DFT-r2SCAN predicts that the La-Co-Bi compound La$_{6}$Co$_{13}$Bi [I4/mcm, #140] has a theoretical band gap of 0.00 eV.
the study of adsorption in HSE06+D4 (starting from r2SCAN+rVV10's structures) gives the (110) surface plane of ordered Hg$_{0.75}$Cd$_{0.25}$Te [P$\bar{4}$3m, #215] (remark: on one of two sides that nearly tie) an adsorption energy of S by HSE06+D4 of 0.68 eV and an adsorption energy of O less that of S by HSE06+D4 of 1.561 eV.
DFT-r2SCAN gives yttrium silver selenide (Y$_{2}$AgSe) [Cmcm, #63] an energy of the cheapest swap of two unlike atoms of 3.03 eV.
DFT-PBEsol gives the (111) surface plane of Zr-Pd-Al compound Zr$_{6}$Pd$_{7}$Al$_{16}$ [Fm$\bar{3}$m, #225] a surface energy of 1.75 J/m².
DFT-r2SCAN predicts that calcium lanthanum germanide (Ca$_{3}$La$_{3}$Ge$_{4}$) [Amm2, #38] has a shear modulus of 41 GPa and a Young's modulus of 98 GPa.
r2SCANh predicts that barium copper indium oxide (Ba$_{16}$Cu$_{15}$InO$_{24}$) [Cm, #8] has a formation energy of -1.84 eV per atom.
DFT-HSE06 gives rhombohedral LaOF [R-3m] a volume of 15.9 Å³ per atom. Experimentally, LaOF (R-3m) has a volume of 15.96 Å³/atom (diffraction).
DFT-r2SCAN predicts that Mg$_{15}$ZrSi$_{16}$O$_{48}$ [Cmm2, #35] has a shear modulus of 117 GPa and a Young's modulus of 297 GPa.
DFT-r2SCAN predicts that the (111) surface plane of strontium rhodium silicide (SrRhSi$_{2}$) [P2$_{1}$/m, #11] has a work function of 3.43 eV.
DFT-r2SCAN gives the (01$\bar{1}$2) surface plane of Ta-Os compound Ta$_{4}$Os [R$\bar{3}$m, #166] a work function of 3.74 eV.
DFT-r2SCAN gives Y$_{36}$Ir$_{12}$CO$_{12}$ [Pmm2, #25] (spin-unpolarized) a density of 7.72 g/cm³, a cohesive energy of 6.17 eV/atom and a states at Fermi level of 0.60 per eV per atom.
the RPA on the rivals' mixture (on r2SCAN's orbitals) gives ZrTaN3 [Pnma] an energy above the rivals' mixture by the RPA of 17 meV per atom.
r2SCAN, against HSE06's band edges gives a substitutional Cr impurity at the Sn site (Cr$_{Sn}$) in rutile SnO$_{2}$ a defect's donor level, below the conduction-band bottom of 1.68 eV, a defect's acceptor level, above the valence-band top of 2.20 eV and a defect's deepest level, from the nearer band edge of 1.15 eV.
the study of adsorption in BEEF-vdW (on RPBE's structures) gives the (101) surface plane of Cu$_{2}$GeTe$_{3}$ [Imm2, #44] a spread of the adsorption energy of H over BEEF-vdW's ensemble of 0.07 eV.
DFT-r2SCAN gives calcium germanide (Ca$_{3}$Ge$_{4}$) [P6$_{3}$/m, #176] an energy of the cheapest swap of two unlike atoms of 2.18 eV.
r2SCAN+rVV10 gives the (21$\bar{3}$0) surface plane of barium tantalum selenide (BaTaSe$_{3}$) [P6$_{3}$/mmc, #194] (remark: perhaps lowered by a distortion) a surface energy of 0.45 J/m².
DFT-r2SCAN predicts that the Gd-Co-Hg compound Gd$_{2}$Co$_{2}$Hg [Cmmm, #65] has a net magnetic moment of 2.54 μB per atom.
the study of a defect (r2SCAN, against HSE06's band edges) gives Cu on Mg's site in Pb2MgO5 [Cmcm] a defect's formation energy in mid-gap, under the growth that favours it of -0.21 eV and a defect's formation energy in mid-gap on its cheapest site, under the growth that favours it of -0.21 eV.
HSE06+D3 gives lanthanum gallium telluride (LaGaTe$_{2}$) [R$\bar{3}$m, #166] a theoretical least direct gap of 1.85 eV, a theoretical band gap with spin-orbit coupling of 0.72 eV, a density of 5.68 g/cm³ and an energy above competing phases of 159 meV/atom.
DFT-r2SCAN predicts that a neutral vacancy on the Sc sublattice (V$_{Sc}$) in scandium copper germanide (ScCuGe) [Pnma, #62] has a change of the net moment by a vacancy of 0.00 μB.
r2SCAN+U gives LiV4O10 [P1] (remark: the magnetic order is undecided) a net magnetic moment of 0.00 μB per atom.
r2SCAN+rVV10 predicts that palladium telluride (Pd$_{2}$Te$_{3}$) [R$\bar{3}$m, #166] has a density of 8.37 g/cm³, an energy above competing phases of 20 meV/atom, a cohesive energy of 3.59 eV/atom and a states at Fermi level of 0.36 per eV per atom.
DFT-r2SCAN predicts that the (101) Sn$_{4}$Cu$_{9}$Nd surface [I4/mcm] has a surface energy of 1.14 J/m².
the study of doping limits (r2SCAN, against HSE06's band edges) predicts that Ga2TeS2 [I41md] has a n-type doping limit below the conduction-band bottom of 0.43 eV and a p-type doping limit above the valence-band top of 0.07 eV.
DFT-r2SCAN gives the (0001) surface plane of Dy-Au-Zn compound Dy$_{2}$AuZn$_{16}$ [R3m, #160] an adsorption energy of whole CH4 in r2SCAN of -0.22 eV.
DFT-HSE06 predicts that Cu6SnWS8 [P-4m2] has a theoretical band gap of 0.73 eV.
DFT-r2SCAN gives copper titanium sulfide (CuTi$_{15}$S$_{32}$) [Cm, #8] a bulk modulus of 49 GPa.
DFT-r2SCAN gives YGeO [P2$_{1}$/m, #11] a formation energy of -2.30 eV per atom.
r2SCAN+rVV10 predicts that the Y-Ag-Cd compound Y$_{2}$Ag$_{3}$Cd$_{3}$ [R3m, #160] has an elongation of the equilibrium shape of 1.02, a flatness of the equilibrium shape of 1, a mean surface energy of the equilibrium shape of 1.27 J/m², a formation energy of a 5 nm particle of -0.099 eV per atom and a sphericity of the equilibrium shape of 0.96.
r2SCAN, by a search for non-collinear orders gives calcium iron oxide (CaFeO$_{3}$) [Pnma, #62] a net moment with spins free to turn of 3.89 μB per formula unit.
the study of adsorption in HSE06 (starting from r2SCAN's structures) gives the (100) surface plane of niobium gallium antimonide (Nb$_{5}$Ga$_{2}$Sb) [I4/mcm, #140] an adsorption energy of O by HSE06 of -2.453 eV.
DFT-r2SCAN predicts that the (110) surface of Zr4CoBi2 [I4/mcm] (remark: on (110), N next to Zr, H to Co and Zr) has an energy of NH3's fragments side by side in r2SCAN of -2.06 eV.